Crystal; Space group; System; observed; Functional; Result
Cu3VSe4; P-43m; temperature: 300; -; self-consistent phonons (a learned potential corrected by r2SCAN, on DFT's structure as the potential relaxed it when warm); "static frequency of the softest supercell mode at 300 K from SCPH with an r2SCAN-corrected MLIP 40 1/cm; static frequency of the softest cell-doubling mode at 300 K (SCPH, r2SCAN-corrected potential) 40 1/cm; static frequency of the lowest Γ-point optical phonon at 300 K from SCPH with an r2SCAN-corrected potential 73 1/cm; σ^A (300 K, SCPH, r²SCAN-corrected ML potential) 0.23; equilibrium volume at 300 K (SCPH, r2SCAN-corrected MLIP) 22.01 A^3/atom; F_vib(300 K, SCPH, r2SCAN-corrected MLIP) -22.4 meV/atom"
rhombohedral Y₂Sr₂P₃H; R3̄m; temperature: 300; -; self-consistent phonons (a learned potential corrected by r2SCAN, on DFT's structure as the potential relaxed it when warm); "static frequency of the softest supercell mode at 300 K from SCPH with an r2SCAN-corrected MLIP 25 1/cm; static frequency of the softest cell-doubling mode at 300 K (SCPH, r2SCAN-corrected potential) 25 1/cm; static frequency of the lowest Γ-point optical phonon at 300 K from SCPH with an r2SCAN-corrected potential 60 1/cm; σ^A (300 K, SCPH, r²SCAN-corrected ML potential) 0.21; equilibrium volume at 300 K (SCPH, r2SCAN-corrected MLIP) 24.85 A^3/atom; F_vib(300 K, SCPH, r2SCAN-corrected MLIP) -4.2 meV/atom"
rhombohedral Ba₄BN₃H₂; R3̄m; temperature: 300; -; self-consistent phonons (a learned potential corrected by r2SCAN, on DFT's structure as the potential relaxed it when warm); "static frequency of the softest supercell mode at 300 K from SCPH with an r2SCAN-corrected MLIP 15 1/cm; static frequency of the softest cell-doubling mode at 300 K (SCPH, r2SCAN-corrected potential) 15 1/cm; static frequency of the lowest Γ-point optical phonon at 300 K from SCPH with an r2SCAN-corrected potential 23 1/cm; static frequency of the lowest zone-center optical phonon, if polar, at 300 K (SCPH, r2SCAN-corrected potential) 23 1/cm; σ^A (300 K, SCPH, r²SCAN-corrected ML potential) 0.25; F_vib(300 K, SCPH, r2SCAN-corrected MLIP) 13.2 meV/atom"
cubic cesium tin chloride; -; temperature: 300; volume 33.35 Å³/atom (diffraction); self-consistent phonons (a learned potential corrected by r2SCAN, on DFT's structure as the potential relaxed it when warm); "static frequency of the softest supercell mode at 300 K from SCPH with an r2SCAN-corrected MLIP 7 1/cm; static frequency of the softest cell-doubling mode at 300 K (SCPH, r2SCAN-corrected potential) 7 1/cm; static frequency of the lowest Γ-point optical phonon at 300 K from SCPH with an r2SCAN-corrected potential 29 1/cm; static frequency of the lowest zone-center optical phonon, if polar, at 300 K (SCPH, r2SCAN-corrected potential) 29 1/cm; lattice anharmonicity σ from SCPH at 300 K, structure optimised using a machine-learned force field corrected to the r²SCAN meta-GGA 0.6; equilibrium volume at 300 K (SCPH, r2SCAN-corrected MLIP) 35.58 A^3/atom"